Q: What does PBE give for Heusler Mn2VAl?
A: The volume is 12.3 Å³ per atom.

As measured, ScRh3 (Pm-3m) has a volume of 14.81 Å³/atom (diffraction).
Q: What does revPBE+D3 give for L12 ScRh3?
A: The volume is 14.4 Å³ per atom.

When BiSI (Pnma) is measured, the volume is 29.62 Å³/atom (diffraction).
Task: estimate the r2SCAN+D4 result for demicheleite-(I) (bismuth thioiodide) [Pnma].
Answer: volume 31.4 Å³ per atom

Q: What does PBEsol give for chromic fluoride (CrF3) [R-3c]?
A: The volume is 11.7 Å³ per atom.

Measurements on NbSe3 (P21/m) find a volume of 21.30 Å³/atom (diffraction).
Q: What does revPBE+D3 give for NbSe3 [P21/m]?
A: The volume is 20.1 Å³ per atom.

In the lab, Lu (P63/mmc) shows a volume of 29.69 Å³/atom (diffraction).
Q: What does BLYP give for lutecium (Lu) [P63/mmc]?
A: The volume is 29.8 Å³ per atom.

Experimentally, Ga1 Ni2 V1 (Fm-3m) has a volume of 12.23 Å³/atom (diffraction).
Q: What does revTPSS give for Ga1 Ni2 V1 [Fm-3m]?
A: The volume is 11.7 Å³ per atom.

As measured, NiS (P63/mmc) has a volume of 13.71 Å³/atom (300 K, diffraction).
Task: estimate the r2SCAN+rVV10 result for α-nickel sulphide.
Answer: volume 13.9 Å³ per atom

In the lab, WO3 (P21/c) shows a volume of 13.24 Å³/atom (diffraction).
Task: estimate the PBE+D3 result for γ-tungstia (remark: D3 may have made this false).
Answer: volume 14.1 Å³ per atom

Q: What does PBE+U give for Cu1 S4 V2 [Fd-3m]?
A: The volume is 17.9 Å³ per atom.

Experimentally, Ni2VSn (Fm-3m) has a volume of 13.74 Å³/atom (diffraction).
Task: estimate the PET-OMATPES (a learned potential that was trained on r2SCAN), at its own relaxed structure and not DFT's result for L21 Ni2VSn.
Answer: volume 13.7 Å³ per atom

Experimentally, K1 S4 Si1 Yb1 (P21) has a volume of 24.10 Å³/atom (298 K, diffraction).
Q: What does rev-vdW-DF2 give for K1 S4 Si1 Yb1 [P21]?
A: The volume is 24.0 Å³ per atom.

Experiment gives SrS (Fm-3m) a volume of 27.26 Å³/atom (diffraction).
Q: What does vdW-DF2 give for B1 strontium monosulfide?
A: The volume is 29.0 Å³ per atom.

Experimentally, H3PO4 (P21/c) has a volume of 9.25 Å³/atom (295 K, diffraction).
Task: estimate the HSE06+D3 result for orthophosphoric acid (H3PO4) [P21/c].
Answer: volume 9.8 Å³ per atom

Task: estimate the vdW-DF-cx result for C14 HfAl2 [P63/mmc].
Answer: volume 17.0 Å³ per atom

Task: estimate the r2SCAN+D4 result for ScCu2 [I4/mmm].
Answer: volume 14.6 Å³ per atom